Computed values

formula, symmetry, system, experiment, theory, remark, result
Zn3B7O13F boracite, -, -, -, r2SCAN, -, Zn-projected mean phonon frequency 170 cm⁻¹; B-projected mean phonon frequency 880 cm⁻¹; O-projected mean phonon frequency 612 cm⁻¹; F-projected mean phonon frequency 238 cm⁻¹
CdGa4Sb4S, "R3m, no. 160", -, -, HSE06+SOC, -, σaa/τ at zero doping and T = 300 K 1.7e-05 ×10¹⁸ per Ω m s; σaa/τ at zero doping and T = 600 K 0.0094 ×10¹⁸ per Ω m s; σaa/τ at zero doping and T = 900 K 0.097 ×10¹⁸ per Ω m s; σcc/τ at zero doping and T = 300 K 1e-05 ×10¹⁸ per Ω m s; σcc/τ at zero doping and T = 600 K 0.0056 ×10¹⁸ per Ω m s; σcc/τ at zero doping and T = 900 K 0.054 ×10¹⁸ per Ω m s
hexagonal ZrO, "P-62m, no. 189", -, -, r²SCAN+SOC, "The undoped crystal's own electrons and holes change the coefficient by 10 μV/K or more up to 10²⁰ per cm³ at 300 K, up to 10²¹ at 600 K and up to 10²¹ at 900 K, and the second set's often at heavier doping and lower temperature too. Those values hang on the overlap, and on giving electrons and holes the same relaxation time. r2SCAN can close a real gap. HSE06 gives these bands no gap", intrinsic thermopower at room temperature 9 μV K⁻¹; intrinsic thermopower at 600 K 7 μV K⁻¹; intrinsic thermopower at 900 K 2 μV K⁻¹
Pt2NiGe, "Fmmm, no. 69", -, -, r²SCAN+SOC, "The undoped crystal's own electrons and holes change the coefficient by 10 μV/K or more up to 10²¹ per cm³ at 300 K, up to 10²¹ at 600 K and up to 10²¹ at 900 K, and the second set's often at heavier doping and lower temperature too. Those values, of which some even have their sign reversed, hang on the overlap, and on giving electrons and holes the same relaxation time. HSE06 gives these bands no gap", intrinsic Seebeck coefficient along the a axis at room temperature 16 μV K⁻¹; intrinsic Seebeck coefficient along the a axis at 600 K 3 μV K⁻¹; intrinsic Seebeck coefficient along the a axis at 900 K -28 μV K⁻¹; intrinsic b-axis thermopower at room temperature 18 μV K⁻¹; intrinsic b-axis thermopower at 600 K 11 μV K⁻¹; intrinsic b-axis thermopower at 900 K -15 μV K⁻¹
HfV3O9, "Cc, no. 9", -, -, r²SCAN+U and HSE06, -, C11 57.8 GPa; C12 22.3 GPa; C13 10.8 GPa; C22 81.4 GPa; C23 35.0 GPa; C33 68.7 GPa
La3YV4O16, "C222, no. 21", calculated at 600 K, -, r2SCAN, -, κL 2.9 W m-1 K-1; lattice thermal conductivity κ_pure of isotopically pure material 2.9 W m-1 K-1; κ_lat (grain size 100 nm) 2.5 W m-1 K-1; lattice thermal diffusivity 1.1 mm²/s; volumetric specific heat at constant volume 2.57 MJ/(m³ K); heat-capacity-weighted anharmonic phonon linewidth as a percentage of frequency 5.4
NdOCl, "P4/nmm, no. 129", -, "NdOCl (P4/nmm): static permittivity = 11.7 (nanostructure, along c)", r2SCAN, -, static relative permittivity 13.6
Zn2In2S5, "R3m, no. 160", -, -, r²SCAN+rVV10 and r²SCAN, -, maximum longitudinal piezoelectric stress coefficient 1.10 C/m2; largest longitudinal piezoelectric charge coefficient 13.4 pC/N; max. shear d coefficient 11.4 pC/N; hydrostatic charge coefficient dh (absolute value) 9.2 pC/N; longitudinal g_max 105 mV m/N; maximum k_t² 10.2 %
K2BiInI6, "R3, no. 146", -, -, r²SCAN+rVV10, -, highest phonon frequency ω_max 135 cm⁻¹; zone-center wavenumber νLO of the highest longitudinal mode 135 cm⁻¹; mean phonon frequency 66 cm⁻¹; θD (from mean phonon frequency) 127 K; width of the largest phonon bandgap 0 cm⁻¹; zero-point energy 12.3 meV atom⁻¹
Ti7SiN8, "Fm-3m, no. 225", -, -, r2SCAN, -, energy below which phonons contribute half of the electrical resistivity at 77 K 22 meV
BaZr(AsO4)2, C2/m, holes, -, HSE06+SOC, -, maximum S²σ/τ at room temperature 13 ×10¹⁰ W/(m K² s); maximum S²σ/τ at 600 K 22 ×10¹⁰ W/(m K² s); maximum S²σ/τ at 900 K 27 ×10¹⁰ W/(m K² s)
SrCa2V2O8, "R-3, no. 148", calculated at 300 K, -, r2SCAN, -, 50% quantile of the κL-weighted phonon frequency distribution for a 100 nm grain size 95 cm⁻¹; 90% quantile of the κL-weighted phonon frequency distribution for a 100 nm grain size 401 cm⁻¹